Li2PdH3 (Immm) by PBEsol with the coupling to phonons -> electronic specific heat coefficient γ 3.00 mJ/(mol K²)
InMoO3 (R-3) by DFT-HSE06 -> site magnetic moment (max.) 1.66 Bohr magnetons, saturation magnetisation μ_0M_s 0.00 T
indium monosulfide (Fm3̄m) by DFT-r2SCAN -> net spin moment 0.00 μB per atom
nitrogen trifluoride (Pa3̄) by a learned potential, harmonic, on a structure that the potential relaxed and DFT didn't -> lowest zone-center optical phonon frequency (MLIP, imaginary shown as negative) -15 cm^-1, ω_max(Γ) (MLIP, no LO-TO splitting) 1053 cm^-1, lowest vibrational wavenumber among modes that double the unit cell (machine-learned force field, negative when imaginary) -5 cm^-1, maximum phonon frequency (machine-learning potential) 1053 cm^-1
Lu2W3O12 (Pm) by DFT-r2SCAN -> incompressibility 18 GPa
NaBa₄Ga₂B₈O₁₈Br₃ (P4₂nm) by DD-r2SCANH with spin-orbit coupling -> DD-r2SCANH minimum direct gap minus fundamental gap 0.00 eV
SrCaAl2Nb2O10 (Pc) by DFT-HSE06 -> theoretical E_g 4.89 eV
silica (C2/m) by DFT-r2SCAN -> volumetric mass density 2.79 g/cm3, formation energy with respect to competing phases 292 meV/atom, cohesive energy of the solid 6.18 eV per atom; vs measured: SiO2 (hexagonal): density = 2650 kg/m³ (298 K); SiO2 (quartz, P3121): cohesive energy = 434 kcal/mol
Be₂SeS (P4̄m2), temperature: 300 by DFT-HSE06 -> HSE06 BTE lattice thermal conductivity κ_L in the best-conducting direction at 300 K 92.47 W/mK, Tr(κ_L)/3 of the isotope-pure crystal at 300 K from the phonon Boltzmann equation with HSE06 112.25 W/mK, four-phonon scattering fraction for heat-carrying phonons at 300 K (BTE, HSE06) 4.5 %, phonon mean free path at which the normalized cumulative κ_L reaches 0.5 (BTE with HSE06, T = 300 K) 222.6 nm, lattice contribution to the a-axis thermal conductivity at 300 K (HSE06 + BTE) 92.47 W/mK, phononic thermal conductivity κ_ph parallel to the crystallographic b axis at 300 K from the BTE at the HSE06 level 92.47 W/mK
LaO(O₂) (Pmmn) by r2SCAN+rVV10 -> ΔE_f -2.34 eV per atom
Mn₂Fe₃Rh₃ (P4̄m2) by DFT-r2SCAN -> site magnetic moment (max.) 3.74 Bohr magnetons, saturation magnetisation μ_0M_s 2.08 T, absolute DOS spin polarization at E_F 35 %, ferromagnetic stabilization energy relative to the lowest competing magnetic order 44 meV per magnetic atom
bismuth telluroiodide (F4̄3m) by r2SCAN+rVV10 -> modulus of rigidity 8 GPa, Young's modulus (Y) 21 GPa
Cs₂LiAs₇ (R3m) by r2SCAN+rVV10 -> volumetric mass density 4.28 g/cm3, formation energy with respect to competing phases 64 meV/atom, cohesive energy of the solid 2.85 eV per atom
TlAlTe2 (I4/mcm) by DFT-r2SCAN -> ΔE_f -0.57 eV per atom
SrCaCo₂N₂ (P4/mmm) by DFT-r2SCAN -> ΔE_f -0.62 eV per atom
Ag6ZnBe2Si3Se12 (I-4) by DFT-r2SCAN -> net spin moment 0.00 μB per atom
rhombohedral sodium niobate (R3c) by a fit to the RPA's screening (on r2SCAN's bands) -> screening wave vector 1.36 Å⁻¹
CaAl₃ (P6₃/mmc), (101̄0) slab by DFT-r2SCAN -> γ_surf 0.88 J m-2
InTiS₂ (P6₃/mmc) by DFT-r2SCAN -> volumetric mass density 4.54 g/cm3, formation energy with respect to competing phases 55 meV/atom, cohesive energy of the solid 4.40 eV per atom, DOS at the Fermi level 0.57 per eV per atom
Ca₂PtInGaAs₃ (P6̄m2), (101̄2) slab by r2SCAN+rVV10 -> γ_surf 0.98 J m-2
V2W2O11 (P-1) by r2SCAN, of the electrons alone, at long wavelengths -> refr. index 2.351, birefringence magnitude 0.484
trigonal barium disilicide by isotropic Eliashberg theory in r2SCAN -> superconducting critical temperature T_c from the isotropic Eliashberg equations 0.1 K; vs measured: superconducting temperature = 6.8 K (EuGe2 type)
NiWO4 (P2/c) by r2SCAN+U -> ΔE_f -1.94 eV per atom; vs measured: formation enthalpy = -270.9 kcal/mol, or -1.958 eV/atom (298 K)
cation-ordered wurtzite Zn₃WN₄ by DFT-HSE06 -> theoretical E_g 3.83 eV; vs measured: band gap = 4.0 eV (powder, diffuse reflectance)
SnGeSi2 (I-42d), (001) surface by DFT-r2SCAN -> γ_surf 1.10 J m-2
RbLaIn₄I₈ (I4̄) by DD-RSH-CAM with spin-orbit coupling -> theoretical E_g 3.16 eV
CdZnO₂ (Pna2₁) by DFT-r2SCAN -> volumetric mass density 6.29 g/cm3, formation energy with respect to competing phases 41 meV/atom, cohesive energy of the solid 3.46 eV per atom
SrC₆F (P6̄m2) by DFT-r2SCAN -> bulk resistivity at room temperature 6.9 uOhm cm
CuTa₂HS₄ (Pmma) by HSE06+D3 -> net spin moment 0.00 μB per atom
hafnium titanate (I4₁/a) by DFT-r2SCAN -> volumetric mass density 7.57 g/cm3, formation energy with respect to competing phases 19 meV/atom, cohesive energy of the solid 7.28 eV per atom; vs measured: HfTiO4 (Pbcn): density = 7.21 g/cm³
Si₅As₆H₂ (I4̄3m) by TASK -> theoretical difference between the minimum direct gap and the fundamental gap with the TASK functional 0.03 eV
ScTi₂Ru₃ (P4/mmm), (103) slab by DFT-PBEsol -> work function 4.39 eV